First-principles data

r2SCAN+SOC gives Ca2Pt3Zn (R-3m, no. 166) an electronic density of states near the Fermi level (within about 0.2 eV) of 0.293 states/eV per atom. r²SCAN predicts that V4AuC2P (P-6m2, no. 187) (on the lattice of Ta4AuC2P) has an electronic density of states near the Fermi level (within about 0.2 eV) of 0.719 states/eV per atom. optB88-vdW predicts that Ta4CoP (I422) has an electronic density of states near the Fermi level (within about 0.2 eV) of 0.590 states/eV per atom. WC predicts that TiNb3C2 (P3m1, no. 156) has an electronic density of states near the Fermi level (within about 0.2 eV) of 0.752 states/eV per atom. GGA-PBEsol gives TaPt2Ag (I4/mmm, no. 139) an electronic density of states near the Fermi level (within about 0.2 eV) of 0.487 states/eV per atom, a mean carrier speed at the Fermi energy of 3.026 10⁵ m/s, an arithmetic mean of the Voigt and Reuss shear moduli of 95.13 GPa, an aggregate Young's modulus Y (VRH) of 253.4 GPa, a single-crystal elastic constant C11 of 315.6 GPa and a single-crystal elastic constant C12 of 220.6 GPa. r2SCAN+SOC predicts that Ti6PdIn (Pm-3, no. 200) has an electronic density of states near the Fermi level (within about 0.2 eV) of 1.138 states/eV per atom. rev-vdW-DF2 predicts that MgCd2Sn (P4/mmm, no. 123) (on the lattice of MgAg2Sn) has an electronic density of states near the Fermi level (within about 0.2 eV) of 0.343 states/eV per atom and a mean carrier speed at the Fermi energy of 12.54 10⁵ m/s. HISS predicts that NbAl (Cm, no. 8) has an electronic density of states near the Fermi level (within about 0.2 eV) of 0.362 states/eV per atom. PBEsol+SOC predicts that Sr2Cr3As2O2 (I-4m2, no. 119) (-3% biaxial strain in the (001) plane) has an electronic density of states near the Fermi level (within about 0.2 eV) of 0.569 states/eV per atom, a largest single-site spin moment (m_max) of 3.154 Bohr magnetons and a largest orbital moment magnitude on any atom of 0.038 Bohr magnetons. In experiments on unstrained Sr2Cr3As2O2 (I4/mmm), the ordered moment is 3.1 μB (for Cr, 4 K, neutron powder diffraction). r2SCAN+D3(BJ)-ATM predicts that ZrMg2Ga (I4/mmm, no. 139) has an electronic density of states near the Fermi level (within about 0.2 eV) of 0.872 states/eV per atom and a mean carrier speed at the Fermi energy of 3.673 10⁵ m/s. PBEsol+SOC predicts that TiTaSi (P4/nmm, no. 129) has an electronic density of states near the Fermi level (within about 0.2 eV) of 0.594 states/eV per atom. rev-vdW-DF2 gives B11 TiAu (P4/nmm) (+2.4% uniaxial strain along [001]) an electronic density of states near the Fermi level (within about 0.2 eV) of 0.527 states/eV per atom, a mean carrier speed at the Fermi energy of 4.324 10⁵ m/s, a strain energy per atom of 3.400 meV per atom and a uniaxial stress (tension positive) of 2.489 GPa. HSE predicts that D019 Ti3Sn has an electronic density of states near the Fermi level (within about 0.2 eV) of 0.800 states/eV per atom. GGA-PBEsol predicts that TaP2 (Immm) has an electronic density of states near the Fermi level (within about 0.2 eV) of 0.120 states/eV per atom, an isotropically averaged Drude plasma energy of 1.728 eV and an orientation-averaged ρλ product of 80.19 10⁻¹⁶ Ω m². GGA-PBEsol gives MgScHf2N (P4/mmm, no. 123) an electronic density of states near the Fermi level (within about 0.2 eV) of 0.457 states/eV per atom, an arithmetic mean of the Voigt and Reuss shear moduli of 85.92 GPa, an aggregate Young's modulus Y (VRH) of 210.8 GPa, a single-crystal elastic constant C11 of 272.2 GPa, a single-crystal elastic constant C12 of 85.06 GPa and a single-crystal elastic constant C13 of 60.74 GPa. WC gives Ti3Ir2NiGa3 (P-62m, no. 189) an electronic density of states near the Fermi level (within about 0.2 eV) of 0.345 states/eV per atom.